Formula & Space group & System & Functional & Remark & Result & measured \\
\hline
NiGa$_{2}$ & P4/mmm & - & r²SCAN & - & density of states within about 0.2 eV of the Fermi level 0.459 states/eV per atom; mean Fermi velocity 7.009 10⁵ m/s & - \\
MnFe3Te4 & P-42m & - & AM05 & - & net moment 0.0 μB/atom & - \\
FePt$_{3}$Ni$_{2}$ & P$\bar{1}$ & P$\bar{1}$ ordered phase & EAM (force field) & - & transverse speed of sound in a polycrystal 1.728 km/s; elastic Debye temperature 249.3 K & - \\
Na2MnS2 & Ibam & on the lattice of Na2CoS2 & rMS-RPBEl & - & net moment 1.0 μB/atom & - \\
Sc$_{2}$ZrAs$_{3}$ & I4/mmm & - & GGA-PBEsol & - & volume 20 Å³/atom & - \\
Ti2N2O & Cmc21 & - & GGA-PBEsol & - & shear modulus (Hill average) 28.01 GPa; Young's modulus (Hill average) 77.10 GPa; Poisson's ratio (Hill average) 0.377; longitudinal speed of sound in a polycrystal 7.040 km/s; transverse speed of sound in a polycrystal 3.133 km/s; elastic Debye temperature 415.4 K & - \\
Hg$_{6}$S$_{2}$SeTe$_{3}$ & P3m1 & - & PET-OMat-S (machine-learned potential) & without LO-TO splitting & top optical phonon 235 cm-1 & - \\
A15 Cr$_{3}$Os & - & - & GGA-PBEsol & - & computed band gap 0.0 eV & band gap = 0 eV (A15, a metal, no gap) \\
Zn$_{3}$GaFeO$_{6}$ & R3m & - & GGA-PBEsol & - & energy of formation -1.5 eV/atom & - \\
MnFePtNi & P4mm & - & rSCAN & not the ground state; doubtful: it includes the strain energy of another functional's geometry & energy of formation -0.3 eV/atom & - \\
Hg$_{3}$S$_{2}$Te & P6$_{3}$mc & - & r²SCAN & - & bulk modulus 50 GPa & - \\
MnCo$_{3}$ & P4/mmm & - & MACE-MPA-0 (machine-learned potential) & - & lowest optical phonon at the zone centre (negative if imaginary) 109.5 cm⁻¹ & - \\
LiAlSiS4 & I-4 & - & PBEsol+D3(BJ) & - & mean electron mass 0.74 m_e & - \\
Pt5NiAu4 & P4/mmm & - & PBEsol+SOC & - & density of states within about 0.2 eV of the Fermi level 0.846 states/eV per atom; largest spin moment on one atom 0.683 μB; largest orbital moment on one atom, in size 0.052 μB & - \\
WTiS$_{2}$Se$_{2}$ & P$\bar{6}$m2 & biaxial ε$_{∥}$ = -2.4%, (0001) plane & r²SCAN+rVV10 & doubtful: the average over energy may be far from the value at the Fermi level itself, and can even change the other way & density of states within about 0.2 eV of the Fermi level 0.341 states/eV per atom & - \\
SrCaY4O8 & F-43m & - & HSE & - & energy of formation -3.5 eV/atom & - \\
B2AsP & P-4m2 & - & MACE-MPA-0 (machine-learned potential) & - & shear modulus (Hill average) 89.49 GPa; Young's modulus (Hill average) 227.5 GPa; elastic constant C11 300.9 GPa; elastic constant C12 68.34 GPa; elastic constant C13 129.6 GPa; elastic constant C33 235.8 GPa & - \\
triiron boride & Pnma & biaxial ε$_{∥}$ = +2%, (010) plane & PET-OMat-S (machine-learned potential) & - & volume 10 Å³/atom & - \\
V$_{2}$CSb & P6$_{3}$/mmc & - & rev-vdW-DF2 & - & energy of formation -0.3 eV/atom & - \\
LiCdCl3 & Cmc21 & - & vdW-DF3-opt1 & doubtful: it includes the strain energy of another functional's geometry & energy of formation -1.5 eV/atom & - \\
C$_{3}$S$_{8}$ & P$\bar{1}$ & 2 GPa & rVV10 & - & volume 19 Å³/atom & C3S8 (P-1) at ambient pressure: volume = 20.98 Å³/atom (diffraction) \\
In$_{2}$BP$_{2}$As & I$\bar{4}$m2 & - & r²SCAN & - & bulk modulus 81 GPa & - \\
Ti2TaW6 & C2/m & - & GGA-PBEsol & - & elastic Debye temperature 315.6 K & - \\
C$_{8}$H$_{7}$SbTe$_{2}$ & P2$_{1}$ & -1.5% equibiaxial strain in (001), other strain components zero & r²SCAN+D3(BJ) & - & energy relative to the unstrained cell 1.070 meV/atom; mean in-plane stress, positive in tension -0.826 GPa & - \\
Al4As3Sb & P-4m2 & - & GGA-PBEsol & - & bulk modulus 67 GPa & - \\
RuAu3Al4 & P4/mmm & - & r²SCAN & - & volume 15 Å³/atom & - \\
BaPbNCl & Pmm2 & 3 GPa & MACE-MPA-0 (machine-learned potential) & - & volume 27 Å³/atom & - \\
Pb$_{5}$SnZnSe$_{7}$ & R3m & 6 GPa & HSE & - & computed band gap 0.0 eV & - \\
MgZn$_{3}$Se$_{2}$Te$_{2}$ & Cmm2 & - & mBJ & - & computed smallest direct gap 2.330 eV & - \\
BSe & F-43m & - & HSE & - & computed band gap 0.0 eV & - \\
C14H10N2 & P21/c & at 0.5 GPa & B3PW91 & - & computed band gap 3.8 eV & - \\
Pd6Pt & C2/m & - & GFN1-xTB (tight binding) & - & volume 16 Å³/atom & - \\